β-GaS (P63/mmc) / SCAN / formation energy from the elements -0.73 eV atom⁻¹ [experiment: formation enthalpy -196 kJ/mol]
antimony sulfobromide (SbSBr) (Pnma), on the r2SCAN+rVV10 structure / HSE06 with spin-orbit coupling / calculated lowest direct bandgap 2.47 eV [experiment: band gap 2.2 eV]
γ'-MoC (P63/mmc) / r2SCAN+rVV10 / bulk modulus K 354 GPa
vanadyl molybdate (VMoO<sub>5</sub>) (P4/n) / LAK / calculated energy band gap 1.57 eV [experiment: band gap 1.6 eV (photoacoustic spectroscopy)]
Ta4AlC3 (P63/mmc) / revPBE+D3 / bulk modulus K 258 GPa [experiment: bulk modulus 260 GPa]
Ag2 Nb1 P2 S8 (Pnma) / revPBE+D3 / calculated lowest direct bandgap 1.49 eV
hexagonal perovskite Ba<sub>3</sub>MgSb<sub>2</sub>O<sub>9</sub> / r2SCAN0 / static dielectric constant 15.8 [experiment: static permittivity 21.5 (ceramic, at 5.1 GHz)]
K3 Na1 Se8 Sn3 (P4/nbm) / revPBE / formation energy from the elements -0.76 eV atom⁻¹
chalcopyrite copper iron sulfide / r2SCAN+rVV10 / calculated energy band gap 0.47 eV [experiment: band gap 0.53 eV (chalcopyrite)]
thorium sesquisulfide (Th<sub>2</sub>S<sub>3</sub>) (Pnma) / revPBE / net magnetization 0.00 Bohr magnetons per atom
andradite (Ca<sub>3</sub>Fe<sub>2</sub>Si<sub>3</sub>O<sub>12</sub>) / DFT (PBEsol) (remark: in its own antiferromagnetic order) / net magnetization 0.00 Bohr magnetons per atom
monoclinic WO2 (P21/c) / vdW-DF2 / V/N 11.9 Å^3/atom [experiment: volume 11.09 Å³/atom (diffraction)]